DFT results

The (110) surface of Ra2LaOsO6 [Fm-3m] (9.1 Å film) was studied in DFT-PBEsol (remark: not the ground state; doubtful), where its surface energy σ equals 1.13 J m-2.
CaMn2Sb2 [P-3m1] was studied in DFT (LDA) (remark: not the ground state), where its electronic DOS in a window of about ±0.2 eV centered on the Fermi energy equals 1.147 states/eV per atom, its spin polarization ratio near the Fermi energy equals -38.98 % and its largest local spin magnetic moment μ$_{spin}$ equals 3.030 μ_B. Experiment gives it an ordered moment of 3.4 μB (for Mn, neutron diffraction).
Within PBEsol+DMFT, Ni$_3$Pt [P6$_3$/mmc] is found to have a largest local d moment surviving at long times in the paramagnet of 0.360 μ_B, a largest instantaneous d-electron local moment of 1.060 μ_B and a quasiparticle mass renormalization of 2.093.
Within DFT-r2SCAN, Ti5NbCo6 [Immm] is found to have an E$_{form}$ of -0.25 eV/atom.
RbFeS$_2$O$_8$ [P$\bar{3}$] was studied in EV93 (remark: not the ground state), where its theoretical widest band gap in the vicinity of the Fermi level equals 1.295 eV and its theoretical ε(lowest unoccupied) − ε(highest occupied) equals 1.295 eV.
Within DFT-HSE06, Ga substituting for Sn in Rb2SnAs2 [Ibam] (25% Ga) (remark: doubtful: the cells may be in different spin or electronic states, so their differences needn't come from the stated change) is found to have a theoretical widest band gap in the vicinity of the Fermi level of 1.431 eV and a theoretical ε(lowest unoccupied) − ε(highest occupied) of 0.000 eV.
Within rev-vdW-DF2, the (110) surface of TaNb2Al [P4/mmm] (7.2 Å film) is found to have a work function Φ of 5.06 eV.
the ZrNbN (100) surface [P4/nmm] (4.9 Å film) was studied in DFT-PBEsol, where its surface energy σ equals 2.52 J m-2.